Calculated properties

| Compound | Space group | System | expt. | Theory | Remark | Result |
|---|---|---|---|---|---|---|
| Ruddlesden-Popper dibarium stannate | - | - | - | LDA | - | CBM effective mass 0.38 mₑ |
| rubidium magnesium copper telluride RbMgCuTe2 | I-4m2, tetragonal | - | - | HSE06 | - | calculated VBM–CBM gap 2.61 eV |
| magnesium vanadium oxide MgV2O5 | Cmcm, orthorhombic | pressurized to 12 GPa | - | PBEsol+DMFT | - | calculated VBM–CBM gap 1.15 eV |
| MgCu7S5Se3 | P3m1, trigonal | +1.5% biaxial strain parallel to (0001) | - | r2SCAN | - | calculated VBM–CBM gap 0.00 eV |
| intermetallic HfBi | P213, cubic | - | - | r2SCAN | - | volume 23.9 Å³/atom |
| Co2Pt2Cu3 | I4mm | - | - | PBEsol | - | electronic DOS in a window of about ±0.2 eV centered on the Fermi energy 0.868 states/eV per atom; spin polarisation of the electronic states near the Fermi level -58.84 %; maximum atom-resolved spin moment 1.896 μ_B |
| ZrSn2PtS8 | P3m1 | +1% uniaxial strain along [1-100] | - | r2SCAN+rVV10 | - | a-axis lattice constant 3.658 Å; length of lattice vector c 22.86 Å; density 4.922 g/cm3; mean nearest-neighbour distance 2.523 Å; smallest first-neighbour distance of sulfur 2.409 Å; longest S–X distance (X = first-shell neighbor) 2.578 Å |
| Sn5S2SeTe2 | R-3m, rhombohedral | +0.8% biaxial strain parallel to (0001) | - | r2SCAN | - | a-axis lattice constant 4.339 Å; length of lattice vector c 51.93 Å; density 5.837 g/cm3; mean nearest-neighbour distance 3.012 Å; smallest first-neighbour distance of tin 2.945 Å; longest Sn–X distance (X = first-shell neighbor) 3.160 Å |
| Au4Ge | I4/m | - | - | BEEF-vdW | - | volume 18.8 Å³/atom |
| HgSnSeTe | P63mc, hexagonal | - | - | N12-SX | - | calculated Eg (direct) 0.796 eV; median photon energy hν for optical transitions 3.416 eV |
| YNiAl3 | Pnma | - | - | LDA | - | electronic DOS in a window of about ±0.4 eV centered on the Fermi energy 0.453 states/eV per atom |
| intermetallic LaCuAuGa2 | I-4m2, tetragonal | - | - | PET-OMAD-S (machine-learned potential) | - | volume 19.1 Å³/atom |
| Li2CuSbS4 | Pc, monoclinic | - | - | r2SCAN | - | smallest first-neighbour distance of sulfur 2.282 Å; longest S–X distance (X = first-shell neighbor) 2.482 Å |
| TaWV2S8 | Pmm2 | spins alternating (010) planes | - | rev-vdW-DF2 | - | calculated VBM–CBM gap 0.00 eV |
| GeTe2 | P63mc | - | GeTe2 (phase not stated): optical gap 0.82 eV (film, annealed at 100 °C, partly crystallised, Tauc plot) | HSE06 | - | calculated VBM–CBM gap 0.00 eV |
| RuMn | P4/mmm | - | - | LDA | - | magnetic moment per atom 0.00 Bohr magnetons per atom |
| ZrSnSe2Te2 | P-3m1, trigonal | cell parameters taken from ZrPtSe2Te2 | - | vdW-DF3-opt1 | - | electronic DOS in a window of about ±0.2 eV centered on the Fermi energy 0.325 states/eV per atom |
| intermetallic MgMnIrPt | F-43m, cubic | - | - | r2SCAN | not the ground state | ΔHf -0.56 eV/atom |
| thallium manganese trifluoride | Pm-3m, cubic | uniaxially strained by +1% along [001] | - | B3PW91 | - | calculated VBM–CBM gap 4.47 eV |
| Tl2TeCl4Br2 | I4/mmm, tetragonal | - | - | LDA | - | CBM effective mass 0.38 mₑ |
| Cd3Zn3S2Se4 | Pm | - | - | HSE06 | - | calculated VBM–CBM gap 1.76 eV |
| intermetallic AuAg4CuSn4 | Pm, monoclinic | ε_biax = +1% in the (100) plane, all other strains zero | - | PBEsol | - | calculated VBM–CBM gap 0.00 eV |
| intermetallic Ti3Ni4 | R-3, rhombohedral | pressurized to 6 GPa | Ti3Ni4 (R-3) at ambient pressure: volume 13.03 Å³/atom (293 K, diffraction) | MACE-MPA-0 (machine-learned potential) | - | volume 12.7 Å³/atom |
| copper beryllium selenide CuBeSe2 | I-42d, tetragonal | uniaxially strained by -1% along [110] | - | PET-OMat-S (machine-learned potential) | - | volume 18.9 Å³/atom |
| MgNb3Ir2NiIn2 | Amm2 | on the lattice of MgZr3Ir2NiIn2 | - | mBEEF | - | calculated VBM–CBM gap 0.00 eV |
| lithium magnesium iodide Li2MgI4 | Cmmm, orthorhombic | - | - | PBEsol+D3(BJ) | - | CBM effective mass 0.46 mₑ |
| CdZn3Se3Te | Imm2 | - | - | HSE06 | - | calculated VBM–CBM gap 1.47 eV |
| C4H4N2O3 | P-1 | at 3 GPa | - | r2SCAN+D3(BJ) | - | CBM effective mass 1.82 mₑ |
| ErSeBr | Pmmn | - | - | TASK | not the ground state | maximum atom-resolved spin moment 2.800 μ_B |
| Li2MgCl4 | Cmmm | - | - | LAK | doubtful | directionally averaged hole effective mass (harmonic mean) 1.474 mₑ |
| rubidium potassium silver antimonide Rb2KAg3Sb2 | R-3m, rhombohedral | +1% biaxial strain parallel to (10-10) | - | PBEsol | - | volume 32.3 Å³/atom |
| intermetallic Co2Pt | C2/m, monoclinic | ferromagnetic configuration | - | LDA | doubtful: it includes the strain energy of another functional's geometry | ΔHf -0.02 eV/atom |